DFT results

Formula  Space group  Case  Theory  Remark  Result  lab value
monoclinic Nb6C5  -  (1 1 0) surface plane, 4.5 Å thick  GGA-PBEsol  doubtful: it includes the strain energy of another functional's geometry  surface energy 3.20 J/m²  -
ordered Sn0.5Si0.5O2  P-421m, tetragonal  neutral Si monovacancy (V_Si), supercell size: 24 atoms, reference: pure elements  PET-OMat-S (machine-learned potential)  -  defect formation energy 12.86 eV  -
ordered Zr0.5Ti0.5Si  Pmn21, orthorhombic  (1 0 0) surface plane, 5.6 Å thick  GGA-PBE  -  surface energy 1.81 J/m²  -
MnP-type NiSi  Pnma  (100) surface, 5.1 Å film  GGA-PBE  doubtful: it includes the strain energy of another functional's geometry  surface energy 2.10 J/m²  -
alpha-ThSi2-type lanthanum disilicide  I41/amd, tetragonal  La-site Sr (Sr_La), 1 of 10 replaced  GGA-PBE  -  density of states within about 0.4 eV of the Fermi level 0.450 states/eV per atom  -
Al5GaP3Sb3  P1, triclinic  neutral Al monovacancy (V_Al) (site 3 of 5), supercell size: 24 atoms, reference: pure elements  r2SCAN+rVV10  doubtful: it includes the strain energy of another functional's geometry  defect formation energy 1.98 eV  -
InKTe2  I4/mcm, tetragonal  (1 0 1) surface plane, 11.4 Å thick  HSE06@PBE  -  ionization potential 5.27 eV  -
Ba2N  R-3m  (11-20) surface, 9.8 Å film  GGA-PBEsol  -  surface energy 0.34 J/m²  -
ordered InP0.5Sb0.5  R3m, rhombohedral  (11-20) surface plane, 4.4 Å thick  GGA-PBE  -  ionization potential 5.09 eV  -
cubic BaSnO3  Pm-3m  neutral Sn vacancy, 35-atom cell  GGA-PBEsol  -  mean outward shift of the defect site's first shell of neighbours 0.119 Å; largest shift of a host atom 0.202 Å  -
fluorite-type strontium difluoride  -  (1 1 0) surface plane, 6.1 Å thick  GGA-PBEsol  -  surface energy 0.60 J/m²  SrF2 (fluorite, Fm-3m): surface energy = 0.42 J/m² (controlled cleavage)
TaTiCN  R3m, rhombohedral  neutral Ti monovacancy (V_Ti), supercell size: 28 atoms  GGA-PBEsol  -  density of states within about 0.4 eV of the Fermi level 0.265 states/eV per atom  -
AlGa2In2As5  R3m, rhombohedral  (11-20) surface plane, 4.1 Å thick  GGA-PBEsol  -  surface energy 0.50 J/m²  -
CuPt-ordered In0.5Al0.5P  R3m, rhombohedral  (11-20) surface plane, 10.1 Å thick  GGA-PBE  -  mean distance to the nearest neighbour 2.409 Å; distance between the film's outermost nuclei 8.793 Å; shortest distance between two atoms 2.342 Å  -
beta-manganese(IV) oxide  -  (0 0 1) surface plane, 5.7 Å thick  GGA-PBEsol  not the ground state  mean distance to the nearest neighbour 1.773 Å; distance between the film's outermost nuclei 4.436 Å; shortest distance between two atoms 1.742 Å  -
HInO2  Pmn21  (100) surface, 4.9 Å film  PBE0@PBE  -  computed smallest direct gap 4.000 eV  HInO2 (Pmn21): optical gap = 3.7 eV (at an unstated temperature, by diffuse reflectance, on a powder)